Computed values

With PBEsol, we obtain for fergusonite LuNbO4 in C2/c (remark: without LO-TO splitting) a highest Γ-point phonon frequency of 800 cm^-1. With LDA, we obtain for ZrNi4Ga in F-43m (remark: doubtful: it includes the strain energy of another functional's geometry) a formation energy per atom of -0.47 eV/atom. Calculations on GeSSe in P21/c with HSE06+D3(BJ) yield a calculated E_g of 2.66 eV. Calculations on HfZrCSe in P63mc with PBEsol yield a volume of 15.7 Å³/atom. With RS-DDH, we obtain for Zn2CdHgS3Se in Pm (-1.2% biaxial strain in the (001) plane) a calculated E_g of 1.63 eV. Calculations on Ba3MoO6 in C2/m (+0.75% biaxial strain in the (001) plane) with AK13 yield a mean clamped-ion dielectric constant of 4.255 and a polarization-averaged long-wavelength refractive index of 2.063. With HSEsol, we obtain for BaRu2Sb2 in I4/mmm a calculated E_g of 0.00 eV. Calculations on alpha-CaF2 (+0.75% uniaxial strain along [110]) with PET-OMat-S (machine-learned potential) yield a volume of 14.0 Å³/atom. As measured, unstrained CaF2 (Fm-3m) has a volume of 13.58 Å³/atom (diffraction).